Computed values

DFT-PBE predicts that Zn on the Sn site in tetragonal GaSn (space group I-4m2, #119) (1-in-16 replacement) has a lattice constant a of 5.520 Å, a lattice constant c of 3.117 Å, a mean distance from the doped site to its 6 nearest neighbours of 2.794 Å and a change in volume per atom of -0.993 %.

PBE+D3(BJ) predicts that trigonal Al4S2SeTe (space group P3m1, #156) has a lattice constant a of 3.725 Å and a lattice constant c of 16.20 Å.

DFT-PBEsol gives Ga on the Ge site in tetragonal Ge2N4Si (space group I-42d, #122) (1-in-8 replacement) a lattice constant a of 6.755 Å, a lattice constant c of 6.615 Å, a mean distance from the doped site to its 4 nearest neighbours of 1.908 Å and a change in volume per atom of 0.775 %.

DFT-PBEsol predicts that Cu on the Zn site in cubic InLuNiZn (space group F-43m, #216) (1-in-8 replacement) has a lattice constant a of 6.453 Å, a mean distance from the doped site to its 8 nearest neighbours of 2.760 Å and a change in volume per atom of -0.434 %.

DFT-r2SCAN predicts that monoclinic C5Mo6 (space group C2/m, #12) has a lattice constant a of 5.363 Å, a lattice constant b of 9.375 Å, a lattice constant c of 5.310 Å, a density of 8.406 g/cm³, a mean distance to the nearest neighbour of 2.066 Å and a β of the conventional cell of 109.8 °.

DFT-PBEsol predicts that Pb on the In site (site 1 of 2) in orthorhombic In3N4Y (space group Pmmm, #47) (8.33% Pb substitution) has a lattice constant a of 3.356 Å, a lattice constant b of 4.777 Å, a lattice constant c of 6.617 Å, a mean distance from the doped site to its 6 nearest neighbours of 2.402 Å and a change in volume per atom of 1.776 %.

DFT-PBEsol predicts that Ga on the Si site in cubic MoNiSi (space group F-43m, #216) (25% Ga substitution) has a lattice constant a of 5.558 Å, a mean distance from the doped site to its 4 nearest neighbours of 2.469 Å and a change in volume per atom of 0.998 %.

DFT-PBEsol predicts that rhombohedral IrPt (space group R-3m, #166) has a lattice constant a of 2.747 Å, a lattice constant c of 13.35 Å, a density of 22.12 g/cm³, a mean distance to the nearest neighbour of 2.732 Å and a shortest distance between two atoms of 2.732 Å.

DFT-PBEsol gives diaspore (HAlO2) (space group Pnma) a lattice constant a of 9.427 Å, a lattice constant b of 2.850 Å, a lattice constant c of 4.359 Å, a density of 3.402 g/cm³, a mean distance to the nearest neighbour of 1.370 Å and a shortest distance between two atoms of 1.049 Å. When it is measured, a = 9.421, b = 2.845, c = 4.401 Å (diffraction, on the paper's own axes) and the density is 3.377 g/cm³ (diaspore, X-ray).

DFT-PBE predicts that C16 Zr2Ni (space group I4/mcm) has a lattice constant a of 6.503 Å and a lattice constant c of 5.236 Å. As measured, Zr2Ni (I4/mcm) has a = 6.483, c = 5.267 Å (CuAl2 (C16) type, 298 K).

DFT-PBE predicts that orthorhombic InN8Sc6Y (space group Cmmm, #65) has a lattice constant a of 9.168 Å, a lattice constant b of 13.02 Å and a lattice constant c of 3.256 Å.

DFT-PBEsol gives Si on the P site (next to 2 Al and 2 In) in orthorhombic Al3AsIn2P4 (space group Imm2, #44) (12.5% Si substitution) a lattice constant a of 3.959 Å, a lattice constant b of 20.18 Å, a lattice constant c of 5.746 Å, a mean distance from the doped site to its 4 nearest neighbours of 2.506 Å and a change in volume per atom of 1.010 %.

DFT-r2SCAN gives Se substituting for Br in Mg2VBr6 (space group P-31m) (16.7% Se) a lattice constant a of 6.599 Å, a lattice constant c of 5.922 Å, a mean distance from the doped site to its 3 nearest neighbours of 2.551 Å and a change in volume per atom of -1.874 %.

DFT-PBE gives Li substituting for Zn in MgCdZnO3 (space group P3m1) (1 in 4) a lattice constant a of 3.131 Å, a lattice constant c of 7.746 Å, a mean distance from the doped site to its 6 nearest neighbours of 2.211 Å and a change in volume per atom of -1.034 %.

DFT-PBE gives monoclinic BaCuO3Sr (space group C2/m, #12) a lattice constant a of 13.63 Å, a lattice constant b of 3.697 Å, a lattice constant c of 8.156 Å, a density of 5.703 g/cm³, a mean distance to the nearest neighbour of 2.199 Å and a β of the conventional cell of 107.5 °.

DFT-PBEsol predicts that Ga on the Si site (site 1 of 2) in trigonal C2SiW (space group P3m1, #156) (1-in-8 replacement) has a lattice constant a of 3.123 Å, a lattice constant c of 11.01 Å, a mean distance from the doped site to its 4 nearest neighbours of 1.997 Å and a change in volume per atom of 1.298 %.

DFT-PBE gives Ti on the Y site in rhombohedral LiS2Y (space group R-3m, #166) (14.3% Ti substitution) a lattice constant a of 3.861 Å, a lattice constant c of 18.49 Å, a mean distance from the doped site to its 6 nearest neighbours of 2.551 Å and a change in volume per atom of -2.525 %.

PBE+D3(BJ) gives vanadium on the Nb site in trigonal HfNbS4 (space group P-3m1, #164) (1-in-4 replacement) a lattice constant a of 3.472 Å, a lattice constant c of 11.41 Å, a mean distance from the doped site to its 6 nearest neighbours of 2.438 Å and a change in volume per atom of -0.467 %.

DFT-PBEsol predicts that tetragonal AlLi (space group I41/amd, #141) (-0.75% biaxial strain in the (001) plane) has a lattice constant a of 4.436 Å and a lattice constant c of 6.387 Å.

DFT-PBE gives N on the S site in B1 SSr (1-in-16 replacement) a lattice constant a of 6.020 Å, a mean distance from the doped site to its 6 nearest neighbours of 2.882 Å and a change in volume per atom of -1.798 %.

DFT-PBEsol predicts that trigonal Ge5Si (space group P3m1, #156) has a lattice constant a of 3.991 Å and a lattice constant c of 9.761 Å.

DFT-PBE gives monoclinic F10FeGa2Mn (space group C2/m, #12) a lattice constant a of 10.07 Å, a lattice constant b of 3.787 Å, a lattice constant c of 10.07 Å, a density of 3.873 g/cm³, a mean distance to the nearest neighbour of 1.915 Å and a β of the conventional cell of 100.6 °.

DFT (LDA) predicts that a (001) film of GdSb (about 9 Å thick) has a lattice constant a of 4.327 Å, a mean distance to the nearest neighbour of 3.021 Å and a height between the outermost atoms of 6.259 Å.

PBE+D3(BJ) gives As on the Te site (3-fold site) in rhombohedral SSb2Te2 (space group R3m, #160) (12.5% As substitution) a lattice constant a of 4.089 Å, a lattice constant c of 28.56 Å, a mean distance from the doped site to its 3 nearest neighbours of 2.747 Å and a change in volume per atom of -3.052 %.